Simulation summary

LaAu2ZnGa2 (P-3m1) by PET-MAD-S 1.6 (machine-learned potential) -> atomic volume 19.9 Å³/atom
ScMnRh2 (Fm-3m) by r²SCAN -> atomic volume 15.2 Å³/atom
Pd5Ni (C2/m) by SevenNet-0 (machine-learned potential) -> atomic volume 14.8 Å³/atom
TaTe5 (Cmcm) by rVV10 -> atomic volume 32.2 Å³/atom
Rb2NiSb2 (Cmcm) by r²SCAN+rVV10 -> atomic volume 33.2 Å³/atom
BaZnGa (Pnma) by GGA-PBEsol -> atomic volume 24.3 Å³/atom
Ti5Mo (P-1) by r²SCAN+SOC -> atomic volume 16.8 Å³/atom
Hf3N4 (C2/m) by GGA-PBEsol -> atomic volume 12.9 Å³/atom; vs experiment: Hf3N4 (I-43d): volume = 10.75 Å³/atom (diffraction)
Pd4Ag (R-3m) by GGA-PBEsol -> atomic volume 14.9 Å³/atom
inverse trirutile Cr2WO6 (P4_2/mnm) by MACE-MPA-0 (machine-learned potential) (remark: not the ground state) -> atomic volume 11.0 Å³/atom; vs experiment: volume = 10.28 Å³/atom (diffraction)
La4SnPbO10 (P2/m) by HSE -> atomic volume 13.8 Å³/atom
Ta3NbRu5Co (Cm) by PET-OMat-S (machine-learned potential) -> atomic volume 15.3 Å³/atom
PdPt3Cu2Al2 (Fmm2) by PET-OMAD-S (machine-learned potential) -> atomic volume 13.6 Å³/atom
ScNiSn (F-43m) by LDA -> atomic volume 18.2 Å³/atom; vs experiment: ScNiSn (Pnma): volume = 18.03 Å³/atom (diffraction)
Cs3K2CuSb2 (C2/m) by GGA-PBEsol -> atomic volume 38.6 Å³/atom
BaGaSnSb3 (P2_1/m) by PET-OMAD-S (machine-learned potential) (remark: doubtful: it relaxed to a cell whose proportions differ from the given one's by over 8%) -> atomic volume 31.0 Å³/atom
Al4NPAs2 (Pmm2) by GFN1-xTB (tight binding) -> atomic volume 18.7 Å³/atom
Fe2CuAl2Ga (I4/mmm) by SevenNet-0 (machine-learned potential) -> atomic volume 12.3 Å³/atom
ordered TiIn0.5Al0.5 (P4/mmm) by MACE-MPA-0 (machine-learned potential) -> atomic volume 17.5 Å³/atom
Ta4Ga2C (Pbam) by GGA-PBEsol -> atomic volume 15.5 Å³/atom
SrCaCdP2 (Cmc21) by GGA-PBEsol -> atomic volume 24.2 Å³/atom
Mo3Pt2N (P4_132) by r²SCAN -> atomic volume 13.4 Å³/atom
K3NbO2SeS (Cm) by rMS-RPBEl -> atomic volume 31.8 Å³/atom
SrNi2Mg3 (P6/mmm) by HSE -> atomic volume 20.8 Å³/atom